Volume: theory against experiment

C10H10N2O2 (P21/c): experiment: 9.93 Å³/atom (150 K, diffraction); 9.60 Å³/atom (98 K, diffraction) | calculated: r2SCAN+rVV10 9.4 Å³/atom
C2H5N5 (P21/c): experiment: 8.71 Å³/atom (293 K, diffraction) | calculated: r2SCAN+rVV10 8.3 Å³/atom
MnFeAs (P4/nmm): experiment: 14.00 Å³/atom (diffraction) | calculated: SevenNet-l3i5 (machine-learned potential) 13.23 Å³/atom; GGA-PBE 13.49 Å³/atom; GGA-PBEsol 12.86 Å³/atom
(N2H5)(H2PO4) (P212121): experiment: 8.42 Å³/atom (diffraction) | calculated: r2SCAN+rVV10 8.03 Å³/atom
Cu3Au-type NaPb3: experiment: 28.93 Å³/atom (diffraction) | calculated: r²SCAN 29.28 Å³/atom; GGA-PBEsol 28.52 Å³/atom; DFT-LDA 26.82 Å³/atom
HgZn(SeCN)4 (I-4): experiment: 21.32 Å³/atom (293 K, diffraction) | calculated: r²SCAN 22.25 Å³/atom
MnCoGa2 (Fm-3m): experiment: 12.47 Å³/atom (diffraction) | calculated: DFT-LDA 11.48 Å³/atom; MACE-MPA-0 (machine-learned potential) 12.88 Å³/atom
C2H6Cd (P21/c): experiment: 11.16 Å³/atom (150 K, diffraction) | calculated: rev-vdW-DF2 10.77 Å³/atom; DFT-LDA 9.099 Å³/atom; r2SCAN+D4+SOC 10.14 Å³/atom
C2H4AgN3S2 (P21/c): experiment: 14.31 Å³/atom (diffraction); 12.92 Å³/atom (100 K, diffraction) | calculated: DFT-LDA 11.86 Å³/atom; rVV10 12.88 Å³/atom; r2SCAN+D3(BJ) 12.62 Å³/atom
C12H8FeN10 (C2/m): experiment: 12.51 Å³/atom (293 K, diffraction) | calculated: r2SCAN+rVV10 11.07 Å³/atom
Cs6Bi4O9 (P-1): experiment: 24.97 Å³/atom (diffraction) | calculated: r²SCAN 25.68 Å³/atom
Na5Ga3F14 (P21/c): experiment: 12.42 Å³/atom (293 K, diffraction) | calculated: r²SCAN 12.2 Å³/atom
Cs2KFe(CN)6 (P21/c): experiment: 20.92 Å³/atom (diffraction) | calculated: r²SCAN 21.74 Å³/atom
C9H10O4 (P21): experiment: 9.75 Å³/atom (298 K, diffraction) | calculated: r2SCAN+rVV10 9.01 Å³/atom
AmOI (P4/nmm): experiment: 24.68 Å³/atom (diffraction) | calculated: r2SCAN+rVV10 24.66 Å³/atom
C2H5ClN4 (P21/c): experiment: 11.48 Å³/atom (293 K, diffraction); 11.15 Å³/atom (293 K, diffraction) | calculated: r2SCAN+rVV10 10.6 Å³/atom